At the r²SCAN+rVV10 level, SnBa₃S₅ in No. 130 shows a total magnetic moment per atom of 0.00 Bohr magnetons per atom. At the hybrid DFT (HSE06) level, In15IrO24 in C2 shows a theoretical bandgap of 0.68 eV. According to hybrid DFT (HSE06), ε-Bi₂O₃ in No. 56 has a theoretical bandgap of 3.26 eV. As measured, Bi2O3 (tetragonal) has a band gap of 2.78 eV. At the r²SCAN+rVV10 level, GeSi₄C₅ in No. 82 shows a ΔHf of -0.19 eV per atom. According to hybrid DFT (HSE06), OsScCa₂O₆ in No. 14 has a theoretical direct gap Eg^dir of 2.39 eV. According to r²SCAN+U, La5W2O12 in C2/m has a bulk modulus of 150 GPa. At the DFT (r2SCAN) level, Zn₁₄Cu₃Zr₃ in No. 204 shows a bulk modulus of 108 GPa. At the DFT (r2SCAN) level, a Zr₃N₄(12-30) slab in No. 176 shows a surface energy γ of 1.25 J/m². At the r²SCAN+rVV10 level, WSn₂O₅ in No. 14 shows a theoretical bandgap of 2.21 eV. According to r²SCAN+rVV10, Ag₂RaGeS₄ in No. 152 (remark: another defect is cheaper) has an E_form of the lowest-energy stoichiometric antisite pair of 2.62 eV. According to r²SCAN+rVV10, InAgSeS in No. 24 has a total magnetic moment per atom of 0.00 Bohr magnetons per atom. At the DFT (r2SCAN) level, RaGe₄O₉ in No. 188 shows a shear modulus G of 55 GPa and a Young's modulus E of 142 GPa. At the hybrid DFT (HSE06) level, ZrSiO4 in I41/amd shows a total magnetic moment per atom of 0.00 Bohr magnetons per atom. According to DFT (r2SCAN), Sc₅As₃ in No. 62 has an average volume per atom of 19.8 A^3/atom. At the r²SCAN+rVV10 level, SnScBiO₆ in No. 13 shows a ΔHf of -2.11 eV per atom. At the DFT (r2SCAN) level, Al₅Ir₂Ni₅Si₃ in No. 160 shows a ΔHf of -0.63 eV per atom. At the DFT (r2SCAN) level, Ra2GeO4 in Pbam shows a weighted surface energy of the Wulff shape of 0.63 J/m², a Wulff area ratio A_{hkl}/A_total for the dominant form of 34 %, a flatness of the Wulff polyhedron of 1.51, an elongation ratio of the Wulff shape of 1.24, a degree of sphericity of the equilibrium crystal habit of 0.88 and a ΔEf (5 nm particle) of -2.496 eV per atom. According to DFT (r2SCAN), SnHgBa₃Se₂S₂F₄ in No. 20 has a bulk modulus of 31 GPa. At the DFT (r2SCAN) level, an InHf₃N(110) slab in No. 221 shows an electron work function of 3.73 eV. At the hybrid DFT (HSE06) level, LiGeSeS in No. 1 shows a theoretical direct gap Eg^dir of 2.36 eV and a theoretical SOC-corrected band gap of 2.35 eV. According to DFT (r2SCAN), PtScP in No. 186 has a ΔHf of -1.32 eV per atom. At the r²SCAN+rVV10 level, LaPrF6 in P321 (remark: 4f levels left out) shows a theoretical bandgap of 7.21 eV. According to hybrid DFT (HSE06), KBe₂BO₃F₂ in No. 155 has a theoretical direct gap Eg^dir of 8.14 eV. As measured, it has an optical gap of 8.45 eV (UV absorption edge). According to DFT (r2SCAN), SnZr₃ in No. 63 (NSP calculation) has an average volume per atom of 22.8 A^3/atom. In experiments on SnZr3 (Pm-3n), the volume is 22.31 Å³/atom (diffraction).